Calculated properties

Calculations on cubic CaYZn4 (F-43m, cubic) with hybrid DFT (HSE06) yield a calculated band gap of 0.00 eV. Calculations on tetragonal ordered Sc4ZrZn0.5Hg0.5 (I4/mmm, tetragonal) (-1% [110] uniaxial strain) with DFT (r2SCAN) yield a mean transverse normal strain of 0.285 %. With DFT (LDA), we obtain for macedonite (PbTiO3) (+1.5% [110] uniaxial strain, lateral dimensions fixed) a calculated lowest direct band-gap energy E_dir of 2.423 eV. Calculations on cubic TaRuAs (F-43m, cubic) with HSE03 yield a calculated lowest direct band-gap energy E_dir of 1.549 eV. Calculations on wurtzite BAs (P63mc) (at 4 GPa) with PET-OMAD-S+D3(BJ) (machine-learned potential) yield a volume of 13.0 Å³/atom. In experiments on BAs (F-43m) at ambient pressure, the volume is 13.63 Å³/atom (diffraction). Calculations on tetragonal TiNb5Sb2 (P-4m2, tetragonal) with r2SCAN+SOC yield a volume of 18.3 Å³/atom. Calculations on tetragonal SrCdF4 (I41/a, tetragonal) with DFT (PBEsol) yield a ρ of 5.240 g/cc, an average nearest-neighbour interatomic distance of 2.285 Å, an a-axis lattice constant of 5.592 Å, a c lattice constant of 11.19 Å and a ⟨d⟩ from the Cd site to its 4 NNs of 2.251 Å. With PBEsol on HSE06 bands with spin–orbit coupling, we obtain for LiBiTe2 (R-3m) a directionally averaged electron mobility at 300 K of 203.6 cm² V⁻¹ s⁻¹, a μn (⊥ c, T = 300 K) of 256.9 cm² V⁻¹ s⁻¹, an electron mobility parallel to c at 300 K of 96.83 cm² V⁻¹ s⁻¹, a directionally averaged hole mobility at 300 K of 24.29 cm² V⁻¹ s⁻¹, a μh (⊥ c, 300 K) of 25.72 cm² V⁻¹ s⁻¹ and a hole mobility along the c axis at 300 K of 21.42 cm² V⁻¹ s⁻¹. Calculations on trigonal Hf3PtZn2 (P-3m1, trigonal) with r2SCAN+D3(BJ)-ATM yield a D(E) averaged from about 0.2 eV below to about 0.2 eV above EF of 0.818 states/eV per atom. Calculations on rhombohedral Al4BAs5 (R3m, rhombohedral) with DFT (r2SCAN) yield a volume of 21.1 Å³/atom. With DFT (PBEsol), we obtain for tetragonal K2SbO3F (I4mm, tetragonal) a static k value of 9.7. With hybrid DFT (HSE06), we obtain for HgAl4Sb4S (R3m) a heat of formation of -0.33 eV atom⁻¹. Calculations on SrMgS2O8 (R-3) with DFT (PBEsol) yield a lowest Γ-point phonon frequency excluding acoustic modes (imaginary reported as negative) of 93.37 1/cm, a ⟨ε∞⟩ of 2.796, a directionally averaged long-wavelength refractive index of 1.672 and a birefringence (ne − no) of -0.028. With DFT (PBEsol), we obtain for monoclinic PbNb2O6 (C2/m, monoclinic) a calculated band gap of 2.41 eV. Calculations on ScZn2 (P6/mmm) with DFT (PBEsol) yield a second-order elastic constant C33 of 110.9 GPa, a second-order elastic constant C44 of 53.27 GPa, an intraband plasma frequency ωp (isotropic average) of 5.627 eV, a Drude plasma frequency for light polarized in the basal plane of 4.905 eV, a c-axis Drude plasma frequency of 6.846 eV and an orientationally averaged ρλ figure of merit of 9.105 10⁻¹⁶ Ω m². With optB88-vdW, we obtain for trigonal ZrSn2S4Se2 (P3m1, trigonal) (-3% [11-20] uniaxial strain) an elastic strain energy of 7.756 meV per atom and a longitudinal stress in uniaxial tension (+) or compression (−) of -3.453 GPa.